DFT (r2SCAN) run on rhombohedral Cs2FBr (R-3m) finished: volume = 36 Å³/atom
hybrid DFT (HSE06) run on rhombohedral Cd5Mg2STe6 (R3m), +2.4% biaxial strain in the (0001) plane finished: strain normal to the (0001) plane = -1.824 %
PET-OMAD-S (machine-learned potential) run on tetragonal NbCsNa2O4 (I-42m) finished: lowest optical phonon at the zone centre (negative if imaginary) = 92.04 cm⁻¹
WC run on tetragonal Cu2PdFe (P4mm), -2% uniaxial strain along [100] finished: magnetic moment = 0.8 μB/atom
PET-OMAD-S (machine-learned potential) run on trigonal Ag2NaCsSe2 (P-3m1) finished: lowest optical phonon at the zone centre (negative if imaginary) = 46.46 cm⁻¹
DFT (PBEsol) run on tetragonal Sn2MgBeAs4 (I-42m) finished: shear modulus (Hill average) = 30.02 GPa, Young's modulus (Hill average) = 77.03 GPa, elastic constant C11 = 92.51 GPa, elastic constant C12 = 44.55 GPa, elastic constant C13 = 46.47 GPa, elastic constant C33 = 74.98 GPa
PET-OMAD-S (machine-learned potential) run on orthorhombic In3PAs2 (Imm2) finished: shear modulus (Hill average) = 27.24 GPa, Young's modulus (Hill average) = 70.35 GPa, Poisson's ratio (Hill average) = 0.291, Vickers hardness (empirical estimate) = 4.113 GPa, longitudinal speed of sound in a polycrystal = 4.165 km/s, transverse speed of sound in a polycrystal = 2.260 km/s
SevenNet-0 (machine-learned potential) run on Nb8NiRu3 (C2/m) (remark: doubtful: it relaxed to a cell whose proportions differ from the given one's by over 8%) finished: shear modulus (Hill average) = 11.98 GPa, Young's modulus (Hill average) = 35.24 GPa, highest zone-centre vibration of the computed cell = 199.0 cm⁻¹, Poisson's ratio (Hill average) = 0.471, longitudinal speed of sound in a polycrystal = 4.871 km/s, transverse speed of sound in a polycrystal = 1.147 km/s
DFT (r2SCAN) run on rhombohedral MgSe2 (R-3m), +3.6% biaxial strain in the (0001) plane finished: calculated band gap = 0.5 eV
DFT (PBEsol) run on orthorhombic Na2KP (Pmmn) finished: shear modulus (Hill average) = 10.74 GPa, Young's modulus (Hill average) = 26.71 GPa, Poisson's ratio (Hill average) = 0.243, longitudinal speed of sound in a polycrystal = 4.256 km/s, transverse speed of sound in a polycrystal = 2.478 km/s, elastic Debye temperature = 271.0 K
DFT (PBEsol) run on monoclinic palladium(II) selenate (PdSeO4) (C2/c) finished: formation energy = -0.5 eV/atom
DFT (r2SCAN) run on orthorhombic GaBAsSb (Pmm2), at 3 GPa finished: lattice constant a = 3.758 Å, lattice constant b = 3.807 Å, lattice constant c = 5.541 Å, density = 5.806 g/cm³, mean distance to the nearest neighbour = 2.264 Å, shortest distance from Sb to its first shell of neighbours = 2.286 Å
optB88-vdW run on hexagonal Cu2Ni3La (P6/mmm), +2.4% biaxial strain in the (0001) plane finished: volume = 16 Å³/atom
DFT (r2SCAN) run on trigonal GaNaSbH (P3m1) finished: lattice constant a = 4.248 Å, lattice constant c = 5.521 Å, density = 4.147 g/cm³, mean distance to the nearest neighbour = 2.107 Å
hybrid DFT (HSE06) run on tetragonal lithium aluminium oxide (LiAlO2) (I-42d) finished: calculated smallest direct gap = 7.147 eV
DFT (r2SCAN) run on orthorhombic Cu2Sn3Al (Fmm2) finished: density of states within about 0.2 eV of the Fermi level = 0.341 states/eV per atom
SCAN run on trigonal MoTiC (P31m) (remark: doubtful: it includes the strain energy of another functional's geometry) finished: formation energy = -0.6 eV/atom
DFT (r2SCAN) run on cubic SnNi4Lu (F-43m) finished: volume = 14 Å³/atom [lab value: volume = 14.18 Å³/atom (diffraction)]
DFT (r2SCAN) run on trigonal Cu9Au2Al (P-3m1) finished: formation energy = -0.1 eV/atom
DFT (PBEsol) run on tetragonal ZnAu2Pd2 (I4/mmm) finished: bulk modulus = 177 GPa
DFT (PBEsol) run on trigonal PbSrSO6 (P312) finished: hole mass (harmonic mean over directions) = 4.329 m_e, shear modulus (Hill average) = 41.28 GPa, Young's modulus (Hill average) = 108.7 GPa, elastic constant C11 = 211.6 GPa, elastic constant C12 = 122.8 GPa
vdW-DF-cx run on tetragonal Pd4TiZrHf6 (I4mm) (remark: doubtful: it includes the strain energy of another functional's geometry) finished: formation energy = -0.5 eV/atom
DFT (PBEsol) run on rhombohedral Ag3K3P2 (R-3m) finished: electron effective mass = 0.28 m_e
AM05 run on K3ScNb2O8 (P-3m1) (remark: doubtful: it includes the strain energy of another functional's geometry) finished: formation energy = -2.7 eV/atom
MS-B86bl run on tetragonal Ga2TiIn (P4/mmm) finished: formation energy = -0.2 eV/atom
BEEF-vdW run on cubic Pt3NiRu4P4 (P-43m) finished: formation energy = -0.4 eV/atom
DFT (r2SCAN) run on TeO2 (Fdd2), +3% biaxial strain in the (001) plane finished: volume = 16 Å³/atom [lab value: unstrained TeO2 (P41212): volume = 14.70 Å³/atom (diffraction)]
DFT (PBEsol) run on tetragonal Bi2LuO4Cl (P4/mmm), on the lattice of SmBi2O4Cl finished: lowest optical phonon at the zone centre (negative if imaginary) = 52.50 cm⁻¹
DFT (LDA) run on trigonal CsGeSbBr6 (P312) (remark: doubtful) finished: hole mass (harmonic mean over directions) = 5.072 m_e
vdW-DF3-opt2 run on zincblende gallium mononitride finished: formation energy = -0.6 eV/atom [lab value: GaN (P63mc): formation enthalpy = -160 kJ/mol]
DFT (r2SCAN) run on rhombohedral LuLiC2O6 (R-3), +2.4% uniaxial strain along [0001] finished: lattice constant a = 4.782 Å, lattice constant c = 15.99 Å, density = 4.751 g/cm³, mean distance to the nearest neighbour = 1.471 Å, shortest distance from Li to its first shell of neighbours = 2.195 Å, longest distance from Li to its first shell of neighbours = 2.195 Å
DFT (r2SCAN) run on tetragonal Ge3Si2C (I-4m2), +0.5% biaxial strain in the (001) plane finished: volume = 18 Å³/atom